Calculated properties

According to PET-OMAD-S (machine-learned potential), omega-Nb (uniaxial strain ∥ [1-100]: +3%, transverse dimensions constant) (remark: without LO-TO splitting) has a top optical phonon of 168 cm-1.
According to MACE-MPA-0 (machine-learned potential), RuTi3 (space group Immm) (remark: without LO-TO splitting) has a top optical phonon of 219 cm-1.
According to MACE-MPA-0 (machine-learned potential), Al4Ni2ScLa (space group Amm2) (remark: without LO-TO splitting) has a top optical phonon of 357 cm-1.
According to rVV10, Bi3S3O2 (space group I4/mmm) (+3% uniaxial strain along [100]) (remark: without LO-TO splitting) has a top optical phonon of 487 cm-1.
At the DFT (r2SCAN) level, AlGa2Tl2As5 (space group R3m) (remark: without LO-TO splitting) shows a top optical phonon of 356 cm-1.
At the rVV10 level, cinnabar-type HgSe (space group P3_221) (remark: without LO-TO splitting) shows a top optical phonon of 199 cm-1. Experimentally, HgSe (F-43m) has a highest zone-centre phonon of 133 cm⁻¹ (90 K, Raman scattering).
According to DFT (PBEsol), CaCs2Cl2I2 (space group I4/mmm) (remark: without LO-TO splitting) has a top optical phonon of 244 cm-1.
According to DFT (r2SCAN), AlCo3 (space group Fm-3m) (remark: without LO-TO splitting) has a top optical phonon of 360 cm-1.
According to DFT (PBEsol), Ga2Ag2Sc (space group I4/mmm) (fixed YAg2Ga2 cell) (remark: without LO-TO splitting) has a top optical phonon of 266 cm-1.
At the hybrid DFT (HSE06) level, Bi2Pt2Pd (space group R-3m) (remark: without LO-TO splitting) shows a top optical phonon of 162 cm-1.
According to DFT (PBEsol), In5GaN6 (space group P2/m) (remark: without LO-TO splitting) has a top optical phonon of 571 cm-1.
According to PET-OMAD-S (machine-learned potential), In3Ga (space group Pm-3m) (on the lattice of Mg3Ga) (remark: without LO-TO splitting) has a top optical phonon of 168 cm-1.
According to DFT (r2SCAN), α-SnS (remark: without LO-TO splitting) has a top optical phonon of 294 cm-1.
At the PET-OMat-S (machine-learned potential) level, PtCu (space group Pm-3m) (remark: without LO-TO splitting) shows a top optical phonon of 203 cm-1.
At the DFT (r2SCAN) level, Sn2CGe (space group P6_3mc) ((10-10) biaxial strain, ε = -2.4%) (remark: without LO-TO splitting) shows a top optical phonon of 572 cm-1.
According to hybrid DFT (HSE06), AlCuPdRh (space group F-43m) (at 12 GPa) (remark: without LO-TO splitting) has a top optical phonon of 312 cm-1.
According to PET-OMAD-S (machine-learned potential), PtSe (space group P4_2/mmc) (remark: without LO-TO splitting) has a top optical phonon of 279 cm-1.
At the DFT (r2SCAN) level, BiYO3 (space group R-3) (remark: without LO-TO splitting) shows a top optical phonon of 568 cm-1.
According to DFT (PBEsol), Zr2InZn6 (space group P6/mmm) (remark: without LO-TO splitting) has a top optical phonon of 229 cm-1.
At the PET-OMAD-S (machine-learned potential) level, PbSe2 (space group I4/mcm) (+1.5% uniaxial strain parallel to [100]) (remark: without LO-TO splitting) shows a top optical phonon of 250 cm-1.
According to DFT (r2SCAN), Sn3CdZnO8 (space group Cm) (remark: without LO-TO splitting) has a top optical phonon of 672 cm-1.
According to DFT-LDA, fluorite-type BaBr2 (remark: without LO-TO splitting) has a top optical phonon of 111 cm-1.
At the PET-OMAD-S (machine-learned potential) level, ordered Cs0.5Rb0.5BiS2 (space group C2) (remark: without LO-TO splitting) shows a top optical phonon of 293 cm-1.
At the DFT (PBEsol) level, MgTa3B8 (space group P6/mmm) (remark: without LO-TO splitting) shows a top optical phonon of 836 cm-1.
At the EAM (force field) level, Al2CuPtTi2 (space group P-6m2) (remark: without LO-TO splitting) shows a top optical phonon of 318 cm-1.
At the DFT (r2SCAN) level, C49 TiSi2 (space group Cmcm) (+1.5% uniaxial strain parallel to [001]) (remark: without LO-TO splitting) shows a top optical phonon of 463 cm-1.
At the BEEF-vdW level, WSSe (space group R3m) (+0.5% biaxial strain in the (0001) plane) (remark: without LO-TO splitting) shows a top optical phonon of 401 cm-1. In experiments on WSSe (Janus 2H-type monolayer, P3m1), the highest zone-centre phonon is 420 cm⁻¹ (monolayer, 298 K, Raman).
At the DFT (r2SCAN) level, In4P3Bi (space group P-43m) (fixed In4As3Bi cell) (remark: without LO-TO splitting) shows a top optical phonon of 261 cm-1.
According to DFT (PBEsol), CuAu4 (space group I4/mmm) (remark: without LO-TO splitting) has a top optical phonon of 201 cm-1.
At the PET-OMat-S (machine-learned potential) level, ordered In0.25Ga0.75P0.25Sb0.75 (space group P3m1) (+2% uniaxial strain parallel to [0001]) (remark: without LO-TO splitting) shows a top optical phonon of 307 cm-1.
According to rVV10, Cu2MoBr6 (space group R-3) (+2.4% biaxial strain in the (0001) plane) (remark: without LO-TO splitting) has a top optical phonon of 208 cm-1.
At the DFT (PBEsol) level, L12 AlCu3 (remark: without LO-TO splitting) shows a top optical phonon of 303 cm-1.